Compound, Space group, Case, experiment, Functional, Remark, Average volume per atom [Å³ per atom]
Mg2SnSiO6, C2/m, -, -, PET-OMAD-S (machine-learned potential), -, 9.5
SnPbSeTe, #11, -, -, PBEsol, -, 29.7
AlLiRb2F6, #164, -, -, HSE06, -, 15.2
YSeO3F, #11, +0.75% uniaxial strain along [100], -, PET-MAD-S 1.6 (machine-learned potential), -, 16.8
SnCaCu2Se3S, #8, -, -, HSE03, -, 25.2
Lu2PbF2, R-3m, -, -, r²SCAN+D3(BJ), -, 19.5
delafossite GaCuO2, #166, -, volume 11.32 Å³/atom (diffraction), r²SCAN, -, 11.0
Ba2RuBO6, Fm-3m, -, -, r²SCAN, not the ground state, 11.4